With DFT-r2SCAN, we obtain for rhombohedral C7Nb3Ta2V2 [R3m] (-1% uniaxial strain along [0001]) a length of lattice vector a of 3.126 Å, a c-axis lattice parameter of 52.36 Å, a mass density of 9.296 g/cm^3, an average nearest-neighbor distance of 2.176 Å, a minimum first-shell distance around Nb of 2.200 Å and a longest Nb–neighbour distance in the first coordination sphere of 2.248 Å. With PBE+U, we obtain for trigonal Cr2CuF12Li3 [P-3] a length of lattice vector a of 5.051 Å and a c-axis lattice parameter of 8.942 Å. With DFT-PBEsol, we obtain for tetragonal BaPb2S6Sr [I-42m] (at 2 GPa) a length of lattice vector a of 6.817 Å, a c-axis lattice parameter of 11.46 Å, a mass density of 5.184 g/cm^3, an average nearest-neighbor distance of 2.577 Å, a minimum first-shell distance around Ba of 3.134 Å and a longest Ba–neighbour distance in the first coordination sphere of 3.409 Å. Calculations on SnSiO4 [P2] with DFT-r2SCAN yield a length of lattice vector a of 5.733 Å, a cell parameter along the b axis of 5.265 Å, a c-axis lattice parameter of 8.394 Å, a mass density of 4.186 g/cm^3, an average nearest-neighbor distance of 1.711 Å and a conventional unit cell angle β of 98.04 deg. With DFT-PBEsol, we obtain for hexagonal B2Re a length of lattice vector a of 2.895 Å, a c-axis lattice parameter of 7.464 Å, a mass density of 12.74 g/cm^3 and an average nearest-neighbor distance of 1.955 Å. When it is measured, a = 2.899, c = 7.493 Å (synchrotron powder XRD) and the density is 12.669 g/cm³ (X-ray). Calculations on monoclinic GeMoSi5W2 [Cm] with DFT-PBE yield a length of lattice vector a of 12.15 Å, a cell parameter along the b axis of 4.591 Å, a c-axis lattice parameter of 4.586 Å, a mass density of 8.944 g/cm^3, an average nearest-neighbor distance of 2.613 Å and a conventional unit cell angle β of 100.8 deg. With DFT-PBE, we obtain for orthorhombic MnO4V [Cmmm] (-2% biaxial strain in the (001) plane) a length of lattice vector a of 6.227 Å, a cell parameter along the b axis of 6.307 Å, a c-axis lattice parameter of 2.915 Å, a mass density of 4.928 g/cm^3, an average nearest-neighbor distance of 1.897 Å and a minimum first-shell distance around V of 1.886 Å. With DFT-PBE, we obtain for tetragonal Fe6In16Nd6Ru [I4/mmm] a length of lattice vector a of 9.715 Å and a c-axis lattice parameter of 13.78 Å. Calculations on hexagonal BiMn [P63/mmc] (+1.2% biaxial strain in the (0001) plane) with DFT-PBEsol yield a length of lattice vector a of 4.262 Å, a c-axis lattice parameter of 5.577 Å, a mass density of 9.989 g/cm^3, an average nearest-neighbor distance of 2.808 Å, a minimum first-shell distance around Mn of 2.789 Å and a longest Mn–neighbour distance in the first coordination sphere of 2.828 Å. Experiment gives unstrained BiMn (NiAs type, P63/mmc) a = 4.28, c = 6.11 Å and a density of 9040 kg/m³. Calculations on rhombohedral O6Pb2TiZr [R3m] (+0.5% biaxial strain in the (0001) plane) with DFT-r2SCAN yield a length of lattice vector a of 5.763 Å, a c-axis lattice parameter of 14.20 Å, a mass density of 7.922 g/cm^3, an average nearest-neighbor distance of 2.054 Å, a minimum first-shell distance around Ti of 1.891 Å and a longest Ti–neighbour distance in the first coordination sphere of 2.094 Å. With DFT-PBE, we obtain for ZrTi2Nb2N5 [R3m] a length of lattice vector a of 3.097 Å, a c-axis lattice parameter of 38.21 Å, a mass density of 6.951 g/cm^3 and an average nearest-neighbor distance of 2.181 Å. With DFT-PBEsol, we obtain for Cd3MgSe4 [Cmmm] a length of lattice vector a of 7.912 Å, a cell parameter along the b axis of 11.20 Å, a c-axis lattice parameter of 3.959 Å, a mass density of 6.413 g/cm^3 and an average nearest-neighbor distance of 2.784 Å.